We ran PET-MAD-S 1.6 (machine-learned potential) on Si substituting for Ga (site 3 of 4) in Ga2 In1 P3 (P3m1) (site fraction 1/12) and found that its substitution energy is 0.9 eV.
When the (010) surface of Ni1 Y1 Zn3 (P21/m) (film 8.0 angstroms in thickness) is calculated with HISS, the calculated band gap is 0.0 eV.
We ran HSE03 on Fe3 Ni2 Pd2 (P-1) (remark: doubtful: the cells may be in different spin or electronic states, so their differences needn't come from the stated change) and found that its density of states within about 0.4 eV of the Fermi level is 0.447 states/eV per atom, its spin polarisation near the Fermi level is -51.76 % and its largest spin moment on one atom is 3.338 μB.
We ran HSE06@PBE on matlockite-type BaFBr and found that its calculated widest gap near the Fermi level is 6.071 eV and its calculated gap between filled and empty levels is 6.071 eV. When BaFBr (P4/nmm) is measured, the band gap is 8.3 eV (excitation spectrum threshold).